Within rMS-RPBEl, WPd$_{2}$Ag (P4/mmm) ((001)-plane biaxial strain: +0.75%) is found to have a volume of 15.6 Å³ per atom.
Within vdW-DF2, Ti3Fe2Ga3 (P-62m) (remark: doubtful: it includes the strain energy of another functional's geometry) is found to have a formation energy of -0.16 eV per atom.
ordered Mg$_{0.5}$Cd$_{0.5}$GeP$_{1.5}$As$_{0.5}$ (P1) was studied in GGA-PBEsol (remark: doubtful), where its static dielectric constant equals 14.1.
ordered Sn$_{0.5}$Ge$_{0.5}$Pb$_{3}$ (P3m1) was studied in r2SCAN+SOC (remark: doubtful: it includes the strain energy of another functional's geometry), where its formation energy equals 0.23 eV per atom.
Within GGA-PBEsol, Sn$_{2}$O$_{3}$ (ditin trioxide) (P2$_{1}$/c) (-2.25% biaxial strain in (001), no Poisson relaxation) (remark: without LO-TO splitting) is found to have a highest zone-center phonon of 659 cm⁻¹.
Measurements on AlN (F-43m) find a smallest direct gap of 5.93 eV (film, spectroscopic ellipsometry). Within r2SCANh, rock-salt aluminium nitride (P = 10 GPa) is found to have a calculated smallest direct gap of 7.915 eV.
Within PBEsol+U, ZnLa$_{2}$VO$_{6}$ (R$\bar{3}$) is found to have a magnetic moment of 0.10 μB per atom.
Within GGA-PBEsol, KInO$_{2}$ (P6$_{3}$/mmc) ((11$\bar{2}$0)-plane biaxial strain: +2%) is found to have an energy relative to the unstrained cell of 6.305 meV/atom and a mean in-plane stress, positive in tension of 3.418 GPa.
Cr$_{3}$MnAl$_{2}$ (P4mm) (lattice fixed to that of Cr$_{3}$MnGa$_{2}$) was studied in rSCAN, where its density of states within about 0.2 eV of the Fermi level equals 0.644 states/eV per atom.
W$_{2}$Ru$_{3}$PtNi$_{2}$ (Fmmm) was studied in r²SCAN, where its density of states within about 0.4 eV of the Fermi level equals 0.743 states/eV per atom, its highest zone-centre vibration of the computed cell equals 241.4 cm⁻¹ and its energy of mixing from WRu2Ni and WPt2Ni in the P4/mmm structure equals -22.54 meV/atom.
Within r2SCAN+D3(BJ), CaSn2Sb (P4/mmm) (-4.5% biaxial strain in the (001) plane) (remark: doubtful) is found to have a mean Fermi velocity of 8.738 10⁵ m/s and an energy relative to the unstrained cell of 25.89 meV/atom.
As measured, Si (diamond cubic, Fd-3m) at ambient pressure has a highest zone-centre phonon of 520 cm⁻¹ (single crystal, micro-Raman). elemental silicon-III (P = 4 GPa) was studied in GFN1-xTB (tight binding) (remark: without LO-TO splitting), where its highest zone-center phonon equals 437 cm⁻¹.